{"compound": "CaAu3Al7", "space_group": "R-3c, No. 167", "method": "r2SCAN", "DOS near E_F (about ±0.4 eV) [states/eV per atom]": 0.330}
{"compound": "Pb3SnS3Se", "space_group": "R3m, No. 160", "system": "(11-20) facet, 8.4 Å slab", "method": "HSE06", "computed E_gap [eV]": 1.67}
{"compound": "tetragonal CaTiO3", "method": "r2SCAN", "volume per atom [Å3/atom]": 11.2, "experiment": "volume = 11.76 Å³/atom (298 K, diffraction)"}
{"compound": "Li2ZnSi", "space_group": "P-3m1, No. 164", "system": "Ga on the Zn site (Ga(Zn)), 1 out of 18", "method": "r2SCAN", "cell parameter a [Å]": 4.185, "c [Å]": 8.234, "⟨d⟩ from the doped site to its 3 NNs [Å]": 2.428, "relative change in volume per atom [%]": 0.053}
{"compound": "Y3As2Bi", "space_group": "P-3m1", "system": "(10-10) surface, 7.2 Å film", "method": "HSE06", "computed E_g (direct) [eV]": 0.613}
{"compound": "Li5CuO4", "space_group": "C2/m, No. 12", "system": "neutral missing Cu atom (v(Cu)), supercell size: 40 atoms, reference: pure elements", "method": "HSE06", "remark": "doubtful: it includes the strain energy of another functional's geometry", "defect formation enthalpy ΔH_f [eV]": 5.68}
{"compound": "YPdGe2", "space_group": "C2/m", "system": "Au substituting for Pd, 1 in 8", "method": "r2SCAN+rVV10", "remark": "doubtful: the cells may differ in a second way, such as a distortion that only some of them made, so their differences needn't come from the stated change", "DOS near E_F (about ±0.4 eV) [states/eV per atom]": 0.309}
{"compound": "scheelite-type SrMoO4", "method": "revPBE0", "computed largest energy gap near the Fermi level [eV]": 5.997, "computed HOMO-LUMO energy gap ΔE_HL [eV]": 5.997}
{"compound": "rutile SnO2", "system": "Na on the Sn site (Na(Sn)), 12.5% Na substitution", "method": "HSE06", "remark": "doubtful", "computed largest energy gap near the Fermi level [eV]": 0.773, "experiment": "SnO2 (P42/mnm): band gap = 3.5 eV (n-type electrode)"}
{"compound": "MgZn2SSe2", "space_group": "Cm, No. 8", "method": "r2SCAN", "volume per atom [Å3/atom]": 22.7}
{"compound": "TaRh2Al", "space_group": "I4/mmm, No. 139", "system": "neutral Al on the Rh site (Al(Rh)), 32 atoms per supercell", "method": "TASK", "DOS near E_F (about ±0.4 eV) [states/eV per atom]": 0.471}
{"compound": "Cs4Mg2SnSi", "space_group": "Amm2, No. 38", "method": "HSE06", "average distance d_avg from Sn to the 2 nearest atoms [Å]": 2.797}